Computed values

formula, symmetry, case, experiment, theory, result
Sn2GePb5, "Pmm2, orthorhombic", -, -, DFT-PBEsol, cell parameter a 4.650 Å; length of lattice vector b 9.413 Å; cell length c 6.710 Å; crystallographic density Dx 7.611 g cm⁻³; ⟨dNN⟩ 2.819 Å; minimum distance from Sn to its nearest neighbors 2.726 Å
Fe3PdNi2, "C2/m, monoclinic", "biaxial ε∥ = -1%, (001) plane", -, DFT-PBEsol, cell parameter a 10.61 Å; length of lattice vector b 2.561 Å; cell length c 5.249 Å; crystallographic density Dx 9.398 g cm⁻³; ⟨dNN⟩ 2.448 Å; minimum distance from Pd to its nearest neighbors 2.558 Å
Al2B3N5, C2, -3% biaxial strain in the (001) plane, -, DFT-PBEsol, cell parameter a 8.334 Å; length of lattice vector b 3.838 Å; cell length c 6.015 Å; crystallographic density Dx 3.598 g cm⁻³; ⟨dNN⟩ 1.618 Å; minimum distance from Al to its nearest neighbors 1.817 Å
GeSi3O8, "C2, monoclinic", "biaxial ε∥ = +0.5%, (001) plane", -, DFT-PBE, cell parameter a 7.242 Å; length of lattice vector b 7.239 Å; cell length c 7.105 Å; crystallographic density Dx 2.540 g cm⁻³; ⟨dNN⟩ 1.639 Å; minimum distance from Ge to its nearest neighbors 1.753 Å
Mn3NiCu2Al6, "P2/m, monoclinic", at p = 4.5 GPa, -, DFT-PBE, cell parameter a 7.076 Å; length of lattice vector b 2.777 Å; cell length c 8.346 Å; crystallographic density Dx 5.643 g cm⁻³; ⟨dNN⟩ 2.529 Å
TaTiSi2, R-3m, -, -, DFT-PBEsol, cell parameter a 3.571 Å; cell length c 17.72 Å; crystallographic density Dx 7.253 g cm⁻³; ⟨dNN⟩ 2.526 Å; minimum distance from Ti to its nearest neighbors 2.515 Å; distance from Ti to its farthest first-shell neighbor 2.515 Å
Sr6Mn3SnO14, Amm2, -, -, PBE+U, cell parameter a 5.574 Å; length of lattice vector b 5.574 Å; cell length c 20.39 Å
Nb6CN2, "P-3m1, trigonal", "biaxial ε∥ = -2%, (0001) plane", -, DFT-r2SCAN, cell parameter a 3.067 Å; cell length c 14.91 Å; crystallographic density Dx 8.163 g cm⁻³; ⟨dNN⟩ 2.168 Å; minimum distance from N to its nearest neighbors 2.163 Å; distance from N to its farthest first-shell neighbor 2.167 Å
Cu3Au-type PdCu3, -, -, "a = 3.662 Å (α', ordered Cu3Au type)", DFT-PBE, cell parameter a 3.713 Å; crystallographic density Dx 9.635 g cm⁻³; ⟨dNN⟩ 2.626 Å
ZrNbN2, P-6m2, -0.5% biaxial strain in the (0001) plane, -, DFT-PBEsol, cell parameter a 3.027 Å; cell length c 5.530 Å; crystallographic density Dx 8.028 g cm⁻³; ⟨dNN⟩ 2.210 Å; minimum distance from Zr to its nearest neighbors 2.266 Å; distance from Zr to its farthest first-shell neighbor 2.266 Å
WSeTe, "P6_3mc, hexagonal", +1% uniaxial strain parallel to [11-20], -, PBE+D3(BJ), cell parameter a 3.392 Å; cell length c 13.21 Å; crystallographic density Dx 9.793 g cm⁻³; ⟨dNN⟩ 2.601 Å; minimum distance from Se to its nearest neighbors 2.544 Å; distance from Se to its farthest first-shell neighbor 2.551 Å
CuNiSe2, "P3m1, trigonal", -, -, DFT-r2SCAN, cell parameter a 3.807 Å; cell length c 17.53 Å; crystallographic density Dx 6.346 g cm⁻³; ⟨dNN⟩ 2.336 Å; minimum distance from Ni to its nearest neighbors 2.327 Å; distance from Ni to its farthest first-shell neighbor 2.626 Å
GaAlAsP, "Pmm2, orthorhombic", at p = 3 GPa, -, DFT-PBEsol, cell parameter a 3.886 Å; length of lattice vector b 3.889 Å; cell length c 5.493 Å; crystallographic density Dx 4.052 g cm⁻³; ⟨dNN⟩ 2.366 Å; minimum distance from P to its nearest neighbors 2.351 Å
BaW6O18, "P6mm, hexagonal", "biaxial ε∥ = -1.5%, (0001) plane", -, DFT-PBEsol, cell parameter a 7.305 Å; cell length c 7.635 Å; crystallographic density Dx 7.193 g cm⁻³; ⟨dNN⟩ 1.933 Å; minimum distance from O to its nearest neighbors 1.883 Å; distance from O to its farthest first-shell neighbor 1.924 Å
NbAsI, "Cm, monoclinic", -1.5% uniaxial strain parallel to [100], -, DFT-PBE, cell parameter a 19.21 Å; length of lattice vector b 3.625 Å; cell length c 6.690 Å; crystallographic density Dx 6.303 g cm⁻³; ⟨dNN⟩ 2.622 Å; minimum distance from Nb to its nearest neighbors 2.455 Å
BaSrOS, P4/mmm, -, -, DFT-PBE, cell parameter a 4.089 Å; cell length c 6.138 Å; crystallographic density Dx 4.418 g cm⁻³; ⟨dNN⟩ 2.891 Å
ZnSiO3, "Imm2, orthorhombic", -, "ZnSiO3 (ilmenite, R-3): density = 5.253 g/cm³ (X-ray density, powder X-ray diffraction)", DFT-PBEsol, cell parameter a 2.751 Å; length of lattice vector b 10.86 Å; cell length c 5.868 Å; crystallographic density Dx 5.358 g cm⁻³; ⟨dNN⟩ 1.832 Å; minimum distance from O to its nearest neighbors 1.776 Å
Cu2SnS3, Cc, -1% biaxial strain in the (001) plane, "Cu2SnS3 (Cc): a = 6.653, b = 11.537, c = 6.665 Å (single crystal, single-crystal X-ray diffraction, on the paper's own axes); unstrained Cu2SnS3 (monoclinic, Cc): density = 4.708 g/cm³ (X-ray density)", DFT-PBEsol, cell parameter a 6.539 Å; length of lattice vector b 11.32 Å; cell length c 6.672 Å; crystallographic density Dx 4.874 g cm⁻³; ⟨dNN⟩ 2.290 Å; minimum distance from Cu to its nearest neighbors 2.263 Å
tetradymite-type Sb2SeTe2, -, "biaxial ε∥ = -1.6%, (0001) plane", "unstrained Sb2SeTe2 (tetradymite type, R-3m): a = 4.188, c = 29.937 Å", PBE+D3(BJ), cell parameter a 4.125 Å; cell length c 29.72 Å; crystallographic density Dx 6.571 g cm⁻³; ⟨dNN⟩ 2.974 Å; minimum distance from Te to its nearest neighbors 2.971 Å; distance from Te to its farthest first-shell neighbor 2.971 Å
BaSrHf2O6, "P4/mmm, tetragonal", at p = 3 GPa, -, DFT-PBE, cell parameter a 5.863 Å; cell length c 4.143 Å; crystallographic density Dx 7.903 g cm⁻³; ⟨dNN⟩ 2.242 Å; avg. NN distance at the Hf site (6 neighbors) 2.073 Å
HfZr2N3, "P-3m1, trigonal", -, -, DFT-PBEsol, cell parameter a 3.201 Å; cell length c 7.877 Å; crystallographic density Dx 9.574 g cm⁻³; ⟨dNN⟩ 2.251 Å
BaSrZr2S6, "P-6m2, hexagonal", at p = 8 GPa, -, DFT-PBE, cell parameter a 6.529 Å; cell length c 5.976 Å; crystallographic density Dx 4.514 g cm⁻³; ⟨dNN⟩ 2.664 Å; minimum distance from S to its nearest neighbors 2.512 Å; distance from S to its farthest first-shell neighbor 2.515 Å
Si8C7Ge, Pm, -, -, DFT-r2SCAN, cell parameter a 5.539 Å; length of lattice vector b 3.137 Å; cell length c 10.63 Å; crystallographic density Dx 3.479 g cm⁻³; ⟨dNN⟩ 1.909 Å; β (conventional cell) 99.88 °
InGaAlP3, P3m1, -, -, DFT-PBEsol, cell parameter a 3.955 Å; cell length c 9.705 Å; crystallographic density Dx 3.845 g cm⁻³; ⟨dNN⟩ 2.384 Å
C3Si2, "R3m, rhombohedral", "biaxial ε∥ = -2%, (11-20) plane", -, DFT-PBEsol, cell parameter a 2.952 Å; cell length c 36.77 Å; crystallographic density Dx 3.265 g cm⁻³; ⟨dNN⟩ 1.706 Å; minimum distance from C to its nearest neighbors 1.515 Å; distance from C to its farthest first-shell neighbor 1.852 Å
rock-salt ZrN, Fm-3m, -, "a = 4.567 Å (NaCl type), density = 7.349 g/cm³ (NaCl type, X-ray density)", DFT-r2SCAN, cell parameter a 4.588 Å; crystallographic density Dx 7.239 g cm⁻³; ⟨dNN⟩ 2.294 Å; minimum distance from N to its nearest neighbors 2.294 Å; distance from N to its farthest first-shell neighbor 2.294 Å
Dy2Cr15Si2, "R-3m, rhombohedral", -, -, DFT-PBE, cell parameter a 8.279 Å; cell length c 13.04 Å
SnSiO4, "P2, monoclinic", +3% uniaxial strain parallel to [100], -, DFT-PBEsol, cell parameter a 5.911 Å; length of lattice vector b 5.190 Å; cell length c 8.335 Å; crystallographic density Dx 4.147 g cm⁻³; ⟨dNN⟩ 1.721 Å; minimum distance from Si to its nearest neighbors 1.627 Å
PbB2GeO6, "R-3, rhombohedral", -, -, DFT-PBE, cell parameter a 4.846 Å; cell length c 16.86 Å; crystallographic density Dx 5.775 g cm⁻³; ⟨dNN⟩ 1.561 Å; minimum distance from B to its nearest neighbors 1.386 Å; distance from B to its farthest first-shell neighbor 1.386 Å
Ca2MgPbGe2, "P-4m2, tetragonal", "P-4m2-ordered, unlike-pair fraction 67%", -, DFT-PBE, cell parameter a 4.928 Å; cell length c 7.133 Å; crystallographic density Dx 4.380 g cm⁻³; ⟨dNN⟩ 3.026 Å
Mg2YNi9, "R-3m, rhombohedral", -, -, DFT-PBE, cell parameter a 4.842 Å; cell length c 23.54 Å
EuCo4Sn6, "I-42m, tetragonal", -, -, PBE+U, cell parameter a 6.787 Å; cell length c 9.392 Å